DFT results

CaSn₂Sb (P4/mmm), -3% biaxial strain in the (001) plane; DFT-PBEsol; volume: 26 Å³ per atom
Mg2LaYPd2Si4 (C222); HISS; volume: 18 Å³ per atom
Ti3Au (P4/mmm); DFT-PBEsol; volume: 16 Å³ per atom [observed: Ti3Au (Pm-3m): volume = 17.83 Å³/atom (diffraction)]
ZnO (P3m1); DFT-PBEsol; volume: 12 Å³ per atom [observed: ZnO (P63mc): volume = 11.90 Å³/atom (293 K, diffraction)]
NbWTiC₃ (P3m1); DFT-r2SCAN; volume: 13 Å³ per atom
ZnSeF (C2), +0.8% biaxial strain in the (001) plane; DFT-PBEsol; volume: 21 Å³ per atom
BePb₄SSe₄ (R3m); PET-OMat-S (machine-learned potential); volume: 33 Å³ per atom
TiAlRu₂ (C2/m); GAM; volume: 14 Å³ per atom